BiSb$_{3}$Te$_{6}$ in Cm, monoclinic
functional: rVV10
volume per atom: 35.4 Å^3/atom

GaYH$_{6}$ in R$\bar{3}$m, rhombohedral
functional: HSE06 hybrid DFT
volume per atom: 8.6 Å^3/atom

Mn$_{2}$P in I4/mcm, tetragonal
functional: HSE06 hybrid DFT
volume per atom: 10.4 Å^3/atom
experiment: Mn2P (P-62m): volume 12.26 Å³/atom (diffraction)

CdMgTe$_{2}$ in P$\bar{4}$m2, tetragonal, at 0.5 gigapascals
functional: DFT (PBEsol)
volume per atom: 33.4 Å^3/atom

Zr2FeAl3 in R-3m
functional: EAM (force field)
remark: doubtful: it relaxed to a cell whose proportions differ from the given one's by over 8%
volume per atom: 17.1 Å^3/atom

BaLaPd2P2 in C2/m
functional: r2SCAN meta-GGA
volume per atom: 22.8 Å^3/atom

Ni$_{2}$RuMgC in P4/mmm, tetragonal
functional: AM05
volume per atom: 11.4 Å^3/atom

HfZrZnGa in I-4m2
functional: DFT (PBEsol)
volume per atom: 17.7 Å^3/atom

Sn$_{2}$Se in Cmcm, orthorhombic, at 2 gigapascals
functional: optB86b-vdW
volume per atom: 30.7 Å^3/atom

MgAu2ZnSn intermetallic in P3m1
functional: PET-MAD-S 1.6 (machine-learned potential)
volume per atom: 19.9 Å^3/atom

TaRu3B in Pm-3m
functional: r2SCAN meta-GGA
volume per atom: 13.2 Å^3/atom

MgSiO$_{3}$ post-perovskite in Cmcm, orthorhombic, under uniaxial strain of -1% in the [010] direction
functional: SCAN+rVV10
volume per atom: 8.0 Å^3/atom
experiment: unstrained MgSiO3 (Pbca): volume 10.39 Å³/atom (diffraction)

HfSn$_{3}$O$_{8}$ in C2/m, monoclinic
functional: DFT (PBEsol)
volume per atom: 12.3 Å^3/atom

TaBiSrBaO$_{6}$ in Cm, monoclinic
functional: DFT (PBEsol)
volume per atom: 15.1 Å^3/atom

GaInP$_{2}$ in P3m1, trigonal, under uniaxial strain of -0.75% in the [1$\bar{1}$00] direction
functional: PET-OMAD-S (machine-learned potential)
volume per atom: 22.7 Å^3/atom

SnTaV$_{2}$ in Cmcm, orthorhombic
functional: MACE-MPA-0 (machine-learned potential)
volume per atom: 16.7 Å^3/atom